Simulation summary

Zn$_{7}$Mo in Fm$\bar{3}$m, no. 225 | PBEsol, at 300 K with vibrations | V(300 K) from PBEsol including phonons: 14.30 Å3/atom
CuS in F$\bar{4}$3m, no. 216 | PBEsol, at 300 K with vibrations | V(300 K) from PBEsol including phonons: 16.94 Å3/atom [expt.: CuS (P63/mmc): volume = 17.04 Å³/atom (diffraction)]
Zn$_{3}$Cd$_{12}$Hg$_{2}$La$_{2}$ in R$\bar{3}$m, no. 166 | PBEsol, at 300 K with vibrations | V(300 K) from PBEsol including phonons: 21.34 Å3/atom
PrB2C2 in P4/mbm | PBEsol, at 300 K with vibrations | V(300 K) from PBEsol including phonons: 11.18 Å3/atom [expt.: volume = 11.07 Å³/atom (diffraction)]
Ga$_{7}$Pd$_{3}$ in Im$\bar{3}$m, no. 229 | PBEsol, at 300 K with vibrations | V(300 K) from PBEsol including phonons: 16.87 Å3/atom
Ni$_{4}$LaSrP$_{4}$ in P4/mmm, no. 123 | PBEsol, at 300 K with vibrations | V(300 K) from PBEsol including phonons: 15.23 Å3/atom
LaFe4P12 in Im-3 | PBEsol, at 300 K with vibrations | V(300 K) from PBEsol including phonons: 13.76 Å3/atom [expt.: volume = 14.13 Å³/atom (diffraction)]
ordered Hf$_{0.5}$Zr$_{0.5}$ in Pnma, no. 62 | PBEsol, at 300 K with vibrations | V(300 K) from PBEsol including phonons: 22.18 Å3/atom
AlPmSrO$_{4}$ in I4mm, no. 107 | PBEsol, at 300 K with vibrations | V(300 K) from PBEsol including phonons: 12.26 Å3/atom
BeZrB in I4$_{1}$md, no. 109 | PBEsol, at 300 K with vibrations | V(300 K) from PBEsol including phonons: 11.60 Å3/atom
Tc$_{3}$As$_{7}$ in Im$\bar{3}$m, no. 229 | PBEsol, at 300 K with vibrations | V(300 K) from PBEsol including phonons: 16.63 Å3/atom
HgBaLi$_{2}$Sb$_{2}$ in P3m1, no. 156 | PBEsol, at 300 K with vibrations | V(300 K) from PBEsol including phonons: 26.48 Å3/atom